1. monoclinic La$_{4}$PtAl in P2$_{1}$/m: DFT-r2SCAN unscreened Drude plasma frequency ħω_p 2.55 eV, minimum unscreened plasma energy over polarizations 2.38 eV, lowest plasmon energy ħω_pl 11.40 eV, negative of the ratio of the real to the imaginary part of the permittivity at 633 nm 0.41, fraction of incident sunlight absorbed by an opaque specimen 36 %, VLT (10 nm film) 23 %
2. TlZnRuF6 in Imma: DFT-r2SCAN ruthenium electric field gradient (V$_{zz}$) -22.2 ×10²¹ V/m², (V$_{xx}$ − V$_{yy}$)/V$_{zz}$ at the Ru site 0.27, Ru quadrupolar coupling magnitude 247 MHz, max. NQR freq. (Ru) 73.0 MHz
3. orthorhombic TiVSe$_{2}$I$_{2}$ in Imm2: r²SCAN+rVV10 a-axis electron effective mass 3.5 m_0, electron effective mass along the b axis 17 m_0, effective electron mass in the c direction 46 m_0
4. orthorhombic Y$_{6}$RuCu$_{5}$ in Cmmm: DFT-r2SCAN maximum ρλ over the transport axes 14.3 ×10⁻¹⁶ Ω m²
5. monoclinic K$_{6}$AgBr$_{5}$ in C2/m: DFT-HSE06 calculated direct band gap 3.38 eV, calculated band gap in the presence of spin-orbit coupling 3.31 eV
6. Mg5Ni6Al in Immm: DFT-r2SCAN plasma frequency ω$_{p}$ 5.43 eV, v$_{F}$,rms 6.84 ×10⁵ m/s, ρ·λ 12.5 ×10⁻¹⁶ Ω m², min. plasma freq. 5.21 eV, largest intraband plasma frequency 5.55 eV, product of resistivity and electron mean free path along the most favourable axis 11.9 ×10⁻¹⁶ Ω m²
7. triclinic C$_{22}$H$_{20}$F$_{12}$HgN$_{4}$P$_{2}$ in P$\bar{1}$: r²SCAN+rVV10 average Bader volume of N 11.2 Å^3, average Bader volume of H 5.9 Å^3, average Bader volume of Hg 21.5 Å^3, average Bader volume of C 9.9 Å^3, average Bader volume of P 2.1 Å^3, average Bader volume of F 14.5 Å^3
8. orthorhombic Sr$_{3}$Ni$_{3}$Si$_{7}$ in Amm2: DFT-r2SCAN elastic modulus c$_{11}$ 147 GPa, elastic modulus c$_{12}$ 47.9 GPa, elastic modulus c$_{13}$ 57.9 GPa, elastic modulus c$_{22}$ 176 GPa, elastic modulus c$_{23}$ 67.5 GPa, elastic modulus c$_{33}$ 166 GPa
9. rhombohedral Bi$_{2}$CdPtO$_{6}$ in R3: DFT-HSE06 calculated direct band gap 2.14 eV, calculated band gap in the presence of spin-orbit coupling 2.09 eV, calculated lowest direct bandgap including spin-orbit interaction 2.09 eV
10. La5In2Sn in I4/mcm: DFT-r2SCAN total spin moment M$_{spin}$ with spin–orbit coupling (SOC) 0.36 μB per formula unit
11. monoclinic Tl$_{2}$WI$_{2}$Cl$_{4}$ in C2/m: r²SCAN+U+rVV10 effective mass of electrons 2.30 m_0
12. triclinic BaGa$_{2}$SiS$_{6}$ in P1: DFT-HSE06 calculated bandgap energy 3.8 eV; vs lab value: BaGa2SiS6 (alloy, R3): band gap 3.75 eV
13. K3BiTa2O9 in P-3m1: DFT-r2SCAN effective mass of conduction electrons within the a–b plane 0.49 m_0, effective electron mass in the c direction 0.51 m_0
14. La2AuGa in P4/mmm: DFT-r2SCAN V/N 27 Å^3/atom
15. tetragonal Ba$_{2}$IrAuC in P4/mmm: DFT-r2SCAN ΔE$_{f}$ -0.4 eV atom⁻¹
16. triclinic C$_{15}$H$_{19}$AuClN$_{3}$O in P$\bar{1}$: r²SCAN+rVV10 H–O nearest-neighbor distance 0.98 Å, H–C nearest-neighbor distance 1.08 Å, N–C nearest-neighbor distance 1.31 Å, smallest carbon–carbon separation d$_{min}$ 1.39 Å, Au–C nearest-neighbor distance 1.97 Å, Au–Cl nearest-neighbor distance 2.29 Å